Ni₂Si (Fm3̄m) | PBE | lowest optical phonon frequency at Γ (imaginary shown as negative): 238.3 1/cm
WP (P63/mmc) | r2SCAN | D_calc: 12.34 g/cm3 | nearest-neighbor distance averaged over all atoms: 2.458 angstrom | cell parameter a: 3.223 angstrom | c-axis lattice parameter: 6.426 angstrom | smallest separation between any tungsten atom and another atom: 2.458 angstrom; vs expt.: WP (MnP-type, Pnma): density 12.3 g/cm³
delta′-NbN (P63/mmc) | PBE | D_calc: 8.136 g/cm3 | nearest-neighbor distance averaged over all atoms: 2.239 angstrom | cell parameter a: 2.933 angstrom | c-axis lattice parameter: 5.857 angstrom | smallest separation between any niobium atom and another atom: 2.239 angstrom; vs expt.: a = 2.968, c = 5.549 Å (δ', anti-NiAs type, 298 K); NbN (δ, cubic, B1 (rock-salt), Fm-3m): density 8.47 g/cm³ (calculated from X-ray lattice constants)
GeCr₂O₄ (Fd3̄m) | PBE (remark: not the ground state; doubtful) | maximum spin magnetic moment on a single atom: 2.454 μ_B
Cd₂GaTaBi₄ (Pmm2) | PET-OMat-S (machine-learned potential) | Hill shear modulus: 7.35 GPa | VRH-averaged elastic modulus E: 20.51 GPa | Poisson's ratio νH in the Hill approximation: 0.396 | isotropic aggregate VP: 2.397 km/s | transverse elastic wave velocity in the polycrystal: 0.996 km/s | Debye characteristic temperature from elastic data: 100.9 K
HfZrO₄ (P4̄m2), +1.6% biaxial (001) strain at constant perpendicular cell length | PBE | calculated band gap Eg: 3.99 eV
Ga₄PAs₃ (Pc) | PET-OMAD-S (machine-learned potential) | V/N: 22.0 Å³ per atom
Sr₂CdWO₆ (Pmmn) | PET-OMat-S (machine-learned potential) | V/N: 14.7 Å³ per atom
Mo₂S₃Te (P3m1) | r2SCAN (remark: doubtful: it includes the strain energy of another functional's geometry) | E_form: -0.74 eV/atom
InGa₃S₄ (P3m1), [11̄00] axis strained uniaxially by -3% | MACE-MPA-0+D3(BJ) (machine-learned potential) | V/N: 22.6 Å³ per atom
HfZrTi₂O₈ (Pmmm) | PBE+U | calculated band gap Eg: 2.38 eV
GaInO₃ (R3̄c) | SevenNet-l3i5 (machine-learned potential) | V/N: 11.2 Å³ per atom; vs expt.: GaInO3 (P63/mmc): volume 11.42 Å³/atom (diffraction)
TiTaSi4 (Amm2) | PBEsol | V/N: 14.3 Å³ per atom
Cs₂RbAsBr₆ (Fm3̄m), biaxially strained by +1% in the (001) plane | r2SCAN | D_calc: 3.675 g/cm3 | nearest-neighbor distance averaged over all atoms: 3.010 angstrom | shortest bond length from Br to its first coordination sphere: 2.641 angstrom | largest Br–ligand distance in the first coordination shell: 2.658 angstrom | out-of-plane strain ε⊥ for the (001) orientation: -0.186 %
Cd₂ZrTiO₆ (P4/mmm) | MACE-MPA-0 (machine-learned potential) (remark: without LO-TO splitting) | maximum zone-center phonon frequency (no LO-TO splitting): 770 1/cm
W₃Nb₃Co₇ (R3m) | LAK | density of states within about 0.4 eV of the Fermi energy: 1.070 states/eV per atom